{"formula": "K2Te (potassium telluride)", "sg": "Fm-3m, no. 225", "measured": "a = 8.15 Å (fluorite, X-ray diffraction)", "xc": "revPBE", "lattice parameter a [Å]": 8.382}
{"formula": "SiB6", "sg": "Pm-3m", "measured": "a = 4.13 Å (diffraction)", "xc": "vdW-DF-cx", "lattice parameter a [Å]": 4.134}
{"formula": "Bi2Mo2O9", "sg": "P21/c, no. 14", "xc": "HSEsol", "lattice parameter a [Å]": 11.770, "b-axis lattice constant [Å]": 10.734, "unit cell dimension c [Å]": 16.680, "β angle [deg]": 134.58}
{"formula": "AgBiP2Se6", "sg": "R-3, no. 148", "measured": "a = 6.652, c = 39.615 Å (293 K, diffraction)", "xc": "PBE+D3", "lattice parameter a [Å]": 6.637, "unit cell dimension c [Å]": 38.954}
{"formula": "monoclinic CaO5Si2", "measured": "a = 6.342 Å (single crystal, single-crystal X-ray diffraction at room pressure, on the paper's own axes)", "xc": "PBE+D3", "lattice parameter a [Å]": 6.366, "b-axis lattice constant [Å]": 8.421, "unit cell dimension c [Å]": 6.580, "β angle [deg]": 113.26}
{"formula": "Cs2CrO4 (cesium chromate)", "sg": "Pnma, no. 62", "measured": "a = 8.363, b = 6.226, c = 11.135 Å (diffraction, on the paper's own axes)", "xc": "PBEsol", "lattice parameter a [Å]": 8.379, "b-axis lattice constant [Å]": 6.216, "unit cell dimension c [Å]": 11.132}
{"formula": "orthorhombic CaCl2", "sg": "Pnnm", "measured": "a = 6.261, b = 6.429, c = 4.167 Å (298 K, X-ray powder diffraction, on the paper's own axes)", "xc": "optB86b-vdW", "lattice parameter a [Å]": 6.162, "b-axis lattice constant [Å]": 6.463, "unit cell dimension c [Å]": 4.121}
{"formula": "B1 dysprosium arsenide", "measured": "a = 5.79 Å (NaCl type, 298 K)", "xc": "RPBE", "lattice parameter a [Å]": 5.872}
{"formula": "CrC6O6 (chromium hexacarbonyl)", "sg": "Pnma, no. 62", "measured": "a = 11.769, b = 11.092, c = 6.332 Å (diffraction, on the paper's own axes)", "xc": "r²SCAN+D4", "lattice parameter a [Å]": 11.387, "b-axis lattice constant [Å]": 10.842, "unit cell dimension c [Å]": 6.154}
{"formula": "orthorhombic silicon disulfide", "measured": "a = 5.564 Å (structure determination, on the paper's own axes)", "xc": "r²SCAN+D4", "lattice parameter a [Å]": 5.540, "b-axis lattice constant [Å]": 9.651, "unit cell dimension c [Å]": 5.523}
{"formula": "Heusler Ni2MnSn", "sg": "Fm-3m", "measured": "a = 6.057 Å (Cu2MnAl type)", "xc": "r²SCAN0", "lattice parameter a [Å]": 6.030}
{"formula": "BaS5Sn2", "sg": "Pccn, no. 56", "measured": "a = 6.674, b = 10.607, c = 11.394 Å (293 K, diffraction, on the paper's own axes)", "xc": "rVV10", "lattice parameter a [Å]": 6.787, "b-axis lattice constant [Å]": 10.832, "unit cell dimension c [Å]": 11.366}
{"formula": "α-GeSe", "sg": "Pnma", "measured": "a = 10.84 Å (orthorhombic layered alpha phase, powder, Pnma setting, X-ray diffraction reference card, on the paper's own axes)", "xc": "AM05", "lattice parameter a [Å]": 10.737, "b-axis lattice constant [Å]": 3.836, "unit cell dimension c [Å]": 4.357}
{"formula": "c-zirconium(IV) nitride", "measured": "a = 6.74 Å (powder)", "xc": "r²SCAN+D3", "lattice parameter a [Å]": 6.745}
{"formula": "monticellite (CaMgSiO4)", "sg": "Pnma", "measured": "a = 11.105, b = 6.381, c = 4.821 Å (diffraction, on the paper's own axes)", "xc": "PBE0", "lattice parameter a [Å]": 11.126, "b-axis lattice constant [Å]": 6.365, "unit cell dimension c [Å]": 4.816}
{"formula": "CsBa2SnS4Cl", "sg": "P21/c", "xc": "optB86b-vdW", "lattice parameter a [Å]": 9.985, "b-axis lattice constant [Å]": 8.822, "unit cell dimension c [Å]": 12.495, "β angle [deg]": 90.82}
{"formula": "GaZr2", "sg": "I4/mcm, no. 140", "measured": "a = 6.712, c = 5.443 Å (CuAl2 type)", "xc": "PBE+D3", "lattice parameter a [Å]": 6.625, "unit cell dimension c [Å]": 5.395}
{"formula": "Heusler-type trimanganese silicide", "measured": "a = 5.728 Å (DO3, powder, X-ray diffraction)", "xc": "r²SCAN+rVV10", "lattice parameter a [Å]": 5.629}
{"formula": "Cs2In2(Te4O10)(TeO3)2", "sg": "P-1", "xc": "r²SCAN+D4", "lattice parameter a [Å]": 5.813, "b-axis lattice constant [Å]": 7.763, "unit cell dimension c [Å]": 11.304, "unit-cell parameter α [deg]": 79.49, "β angle [deg]": 89.39, "angle between the a and b axes [deg]": 69.38}
{"formula": "2-MnP4", "sg": "P-1", "measured": "a = 5.861, b = 5.104, c = 5.836 Å (diffraction, on the paper's own axes)", "xc": "RPBE", "lattice parameter a [Å]": 5.141, "b-axis lattice constant [Å]": 5.874, "unit cell dimension c [Å]": 5.903, "unit-cell parameter α [deg]": 107.29, "β angle [deg]": 115.82, "angle between the a and b axes [deg]": 93.71}
{"formula": "C15 Ir2Sc", "sg": "Fd-3m, no. 227", "measured": "a = 7.346 Å (C15 Cu2Mg type)", "xc": "BLYP", "lattice parameter a [Å]": 7.503}
{"formula": "BBi3O9Te", "sg": "P63, no. 173", "measured": "a = 8.751, c = 5.898 Å (293 K, diffraction)", "xc": "PBEsol", "lattice parameter a [Å]": 8.821, "unit cell dimension c [Å]": 5.781}
{"formula": "orthorhombic barium bromide", "sg": "Pnma, no. 62", "measured": "a = 8.276, b = 4.956, c = 9.919 Å (diffraction, on the paper's own axes)", "xc": "r²SCAN+D3", "lattice parameter a [Å]": 8.253, "b-axis lattice constant [Å]": 4.953, "unit cell dimension c [Å]": 9.935}
{"formula": "CsMnBr3 (cesium manganese bromide)", "sg": "P63/mmc, no. 194", "measured": "a = 7.618 Å (CsNiCl3 type)", "xc": "revPBE", "lattice parameter a [Å]": 8.147, "unit cell dimension c [Å]": 6.683}